Calculated properties

tetrapalladium sulfide (No. 114); DFT (PBE); N(E) within ~0.4 eV of EF 0.623 states/eV per atom
Ag12AuIn3 (No. 47), point defect Cd_Ag (site 5 of 5), dopant: Cd, 8.33%; WC; N(E) within ~0.4 eV of EF 0.296 states/eV per atom
cerium metal (No. 225); DFT (PBE); N(E) within ~0.4 eV of EF 2.548 states/eV per atom
C3Nb4Si MAX phase, point defect Hf_Nb (3-fold site), dopant: Hf, 12.5%; vdW-DF-cx (remark: doubtful); N(E) within ~0.4 eV of EF 0.366 states/eV per atom
cubic palladium diselenide; rVV10; N(E) within ~0.4 eV of EF 0.580 states/eV per atom
CoPtSi4 (No. 166), point defect Ni_Co, 1 out of 4; r2SCAN meta-GGA; N(E) within ~0.4 eV of EF 0.161 states/eV per atom
Ni2Pd3PtSi3 (No. 38), point defect V_Pd^0 (site 2 of 2), 36 atoms per supercell; DFT (PBEsol); N(E) within ~0.4 eV of EF 0.252 states/eV per atom
CNNbTa (No. 160); DFT (PBEsol); N(E) within ~0.4 eV of EF 0.300 states/eV per atom
rutile vanadium dioxide (No. 136), point defect Sb_V, 1 out of 8; DFT (PBEsol); N(E) within ~0.4 eV of EF 0.473 states/eV per atom; spin polarization P close to the Fermi level 74.56 %; net spin magnetization integrated over the cell 7.966 Bohr magnetons; maximum local spin moment 0.955 Bohr magnetons
B2Fe2MnNi (No. 42), point defect Co_Mn, 1 out of 6; DFT (PBEsol); N(E) within ~0.4 eV of EF 0.777 states/eV per atom; spin polarization P close to the Fermi level -3.41 %; net spin magnetization integrated over the cell 32.2 Bohr magnetons; maximum local spin moment 1.974 Bohr magnetons
CNNb2 (No. 123); r2SCAN meta-GGA; N(E) within ~0.4 eV of EF 0.416 states/eV per atom
face-centered tetragonal indium; r2SCAN meta-GGA; N(E) within ~0.4 eV of EF 0.402 states/eV per atom; intraband plasma frequency ωp (isotropic average) 11.24 eV; ab-plane unscreened plasma frequency 11.49 eV; intraband plasma energy for polarisation parallel to the c axis 10.73 eV; ρ × λ (directional average) 6.617 10⁻¹⁶ Ω m²; basal-plane ρλ 6.346 10⁻¹⁶ Ω m²; vs experiment: plasma energy 10.9 eV (unrestricted Drude plus two-Lorentz fit)
rock-salt TiC (Fm-3m); DFT-LDA; N(E) within ~0.4 eV of EF 0.164 states/eV per atom
HfNb2O8Zr (No. 25), point defect V_Nb^0, 24 atoms per supercell; DFT (PBEsol); N(E) within ~0.4 eV of EF 0.225 states/eV per atom
L12 GaNi3, point defect Bi_Ga, 1 out of 8; DFT-LDA; N(E) within ~0.4 eV of EF 0.943 states/eV per atom; net spin magnetization integrated over the cell 0.003 Bohr magnetons; maximum local spin moment 0.000 Bohr magnetons
CN2NbTi2 (No. 156), point defect B_C, 1 out of 4; DFT (PBE); N(E) within ~0.4 eV of EF 0.405 states/eV per atom